Computed values

Crystal	Space group	System	Functional	Remark	Energy of formation [eV/atom]	observed
Si₂CN₄	Aea2, #41	-	LDA	doubtful: it includes the strain energy of another functional's geometry	-1.0	-
Bi₅Sb₃S₆Se₆	-	2D form	PET-OMat-S (machine-learned potential)	doubtful: it includes the strain energy of another functional's geometry	-0.3	-
SrCaPt2Cd	Imm2	-	SevenNet-0 (machine-learned potential)	-	-0.8	-
CdHgZn₂S₄	Cm, #8	-	PET-MAD-S 1.6 (machine-learned potential)	-	-0.7	-
Hg₂SeTe	P3m1, #156	-	PBE+D3(BJ)	doubtful: it includes the strain energy of another functional's geometry	-0.1	-
Mg3Se2S	Cmc21	-	PET-MAD-S 1.6 (machine-learned potential)	-	-1.5	-
AgBiS₂	R3̄m, #166	-	PET-OMat-S+D3(BJ) (machine-learned potential)	-	-0.2	AgBiS2 (phase not stated): formation enthalpy = -118.6 kJ/mol (298 K, EMF)
TiRu₂Al	P4/mmm, #123	-	PET-OMAD-S (machine-learned potential)	-	-0.7	-
BiSb₃Te₆	Cm, #8	2D form, 1 ML	PBE+D3(BJ)	-	-0.1	-
W₂TeMoO₁₂	Pmmm, #47	-	PBE	doubtful: it includes the strain energy of another functional's geometry	-1.7	-
Cs₅Sr₂Sb₃	I4/mmm, #139	-	PBE	-	-0.6	-
beta-MoB₂	-	-	LDA	doubtful: it includes the strain energy of another functional's geometry	-0.5	MoB2 (hexagonal, P6/mmm): formation enthalpy = -96.2 kJ/mol, or -0.332 eV/atom (298 K)
MgCdZn₂S₄	Cm, #8	-	PET-OMat-S (machine-learned potential)	-	-0.9	-
Al₂In₄P₂As₃Sb	P1, #1	-	PET-MAD-S 1.6 (machine-learned potential)	-	-0.4	-
Lu4Pt2CoNiSb4	R3m	-	PBEsol	-	-1.0	-
Nb5VN6	P-6	-	LDA	-	-1.5	-
K₄TaNb₃S₁₂	R3m, #160	-	PET-MAD-S 1.6 (machine-learned potential)	-	-1.2	-
Ba₂Sr₂Mg₂P₃Cl₃	Cm, #8	-	PBEsol	-	-1.3	-
GeBiInTe₄	R3m, #160	-	PET-OMAD-S (machine-learned potential)	doubtful: it includes the strain energy of another functional's geometry	-0.2	-
Mg₃STe₂	C2/m, #12	-	r2SCAN	-	-1.1	-
Co2AgCu	Cm	-	PBEsol	-	0.3	-
SnMoS₄	P2₁/m, #11	-	r²SCAN+rVV10	doubtful: it includes the strain energy of another functional's geometry	-0.6	-
wurtzite InAs	-	-	PBE+D3(BJ)	doubtful: it includes the strain energy of another functional's geometry	-0.2	InAs (F-43m): formation enthalpy = -58.6 kJ/mol (298 K)
Cu₂ZnSnS₄	I4̄, #82	-	BLYP	doubtful: it includes the strain energy of another functional's geometry	-0.4	formation enthalpy = -467.6 kJ/mol
Cd3ZnTe4	Cm	-	SevenNet-l3i5+D3(BJ) (machine-learned potential)	-	-0.4	-
PbSn4Se5	I4/mmm	-	PBE	-	-0.5	-
LaYNb₂O₈	C2, #5	-	PBE	doubtful: it includes the strain energy of another functional's geometry	-3.1	-
Sr₃AlN₃	P6₃/m, #176	-	PBE+D3(BJ)	doubtful: it includes the strain energy of another functional's geometry	-0.9	-
Ti₃SnS₈	P3̄m1, #164	-	PET-OMAD-S (machine-learned potential)	doubtful: it includes the strain energy of another functional's geometry	-1.1	-
In5Al2P6As	Imm2	-	optB86b-vdW	doubtful: it includes the strain energy of another functional's geometry	-0.3	-
In5Ga3Al2Sb10	Pm	-	PET-OMAD-S (machine-learned potential)	-	-0.1	-
Al4AsSb3	R3m	-	r2SCAN	-	-0.3	-